First-principles data

Calculations on Ir2TiGa [Fm-3m] with HSE06 yield a volume per atom of 14.3 Å³/atom.

With optB88-vdW, we obtain for TaSe2 [R-3m] a N(E) within ~0.2 eV of EF of 0.590 states/eV per atom and a mean Fermi speed of 4.520 10⁵ m/s.

With HSE03, we obtain for BaRuRhP2 [I-4m2] a computed band-gap energy of 0.00 eV.

Calculations on ordered Hf0.75Zr0.25Ge [Cm] with PBEsol yield a formation energy of -0.76 eV/atom.

With TM, we obtain for CaMg3H4As4 [P2] a CBM effective mass of 0.22 m0.

Calculations on Ba2Sr2Bi2O [I4/mmm] with PBEsol+D3 yield a B0 of 39 GPa.

With r²SCAN, we obtain for BaSrZnTeO6 [Cm] a min. optical phonon freq. at Γ (imag. as negative) of 17.69 1/cm, a one-third of the trace of the high-frequency dielectric tensor of 4.098 and an isotropically averaged refractive index n(λ → ∞) of 2.024.

With N12, we obtain for BaVN3 [Cmcm] (at 4 gigapascals) a N(E) within ~0.2 eV of EF of 0.245 states/eV per atom.

Calculations on BaSe [P63/mmc] with HLE16 yield a computed band-gap energy of 3.04 eV. Measurements on BaSe (Fm-3m) find a band gap of 3.6 eV.

Calculations on Sc4GaAs5 [Imm2] with PBEsol yield a volume per atom of 26.6 Å³/atom.

Calculations on CaLa2GeO [P4/mmm] (on the lattice of CaLa2SnO) with vdW-DF3-opt2 yield a N(E) within ~0.2 eV of EF of 0.863 states/eV per atom.

Calculations on Mg3Al2Se6 [R3] with optB86b-vdW yield a hole effective mass mh* harmonically averaged over directions of 1.516 m0.

Calculations on CaMg2CdO4 [Cmmm] with PBEsol yield a formation energy of -2.31 eV/atom.

With optB88-vdW, we obtain for Li2TeI3Br3 [Cm] (remark: doubtful) a CBM effective mass of 0.69 m0.

Calculations on VRu2Ga [Fm-3m] with PBEsol yield a volume per atom of 13.2 Å³/atom.

With r²SCAN, we obtain for LaLuTa2O8 [C2] an average La-site bond length (8 nearest neighbors) of 2.471 Å.

With PBEsol, we obtain for MgLi2SnTe4 [I-4] a B0 of 25 GPa.

With PBEsol+D3(BJ), we obtain for HgGaCl4 [P-1] (remark: doubtful: it includes the strain energy of another functional's geometry) a formation energy of -1.03 eV/atom.

With HSE06, we obtain for In3N2P [P3m1] (+3% uniaxial deformation along [11-20], cell otherwise fixed) a N(E) within ~0.4 eV of EF of 0.048 states/eV per atom, an elastic strain energy of 8.061 meV per atom and a uniaxial stress (tension positive) of 4.603 GPa.

Calculations on ZrPdGe2 [P4/nmm] with SevenNet-l3i5 (machine-learned potential) yield a formation energy of -0.66 eV/atom.

Calculations on Sr3PbS4 [P4/mmm] with TPSS (remark: doubtful: it includes the strain energy of another functional's geometry) yield a formation energy of -1.84 eV/atom.

With PBEsol, we obtain for RuNi2Ag [R-3m] (using the CoNi2Ag cell parameters) a min. optical phonon freq. at Γ (imag. as negative) of 78.51 1/cm.

Calculations on Mo2PtRh [P4/mmm] with PBEsol yield a N(E) within ~0.2 eV of EF of 0.709 states/eV per atom, a mean Fermi speed of 4.686 10⁵ m/s, a GH of 168.2 GPa, an E_VRH of 425.6 GPa, a C11 of 432.5 GPa and a C12 of 272.2 GPa.

Calculations on Ba2CuS3 [Immm] with PBEsol yield a min. optical phonon freq. at Γ (imag. as negative) of 61.51 1/cm.

With PET-OMat-S (machine-learned potential), we obtain for TaWMoAs3 [R3] a GH of 107.9 GPa, an E_VRH of 270.8 GPa, a C11 of 265.4 GPa, a C12 of 108.6 GPa, a C13 of 142.4 GPa and a C33 of 380.2 GPa.

With rev-vdW-DF2, we obtain for Mg2C3 [Pnnm] a computed band-gap energy of 1.78 eV.

Calculations on In2Al4P5As [P3m1] with r²SCAN (remark: without LO-TO splitting) yield a highest optical phonon frequency at Γ of 470 1/cm.

Calculations on MgZn2Be3As3H3 [R3] with SOGGA yield a volume per atom of 12.3 Å³/atom.

With GFN1-xTB (tight binding), we obtain for SiC [Imm2] (at 8 gigapascals) (remark: without LO-TO splitting) a highest optical phonon frequency at Γ of 882 1/cm. In the lab, SiC (3-layer polytype, F-43m) at ambient pressure shows a highest zone-centre phonon of 795 cm⁻¹ (Raman).

Calculations on CdPt2Si2 [C2/m] with r²SCAN yield a formation energy of -0.53 eV/atom.

Calculations on antiperovskite Sc3InN [Pm-3m] (-3.6% uniaxial strain along [110], other dimensions held) with HSE06 yield a min. optical phonon freq. at Γ (imag. as negative) of 157.3 1/cm.

Calculations on Al3Ga2Sb2As3 [Cm] (+1% biaxial (001) strain at constant perpendicular cell length) with PET-OMAD-S (machine-learned potential) yield a min. optical phonon freq. at Γ (imag. as negative) of 53.25 1/cm.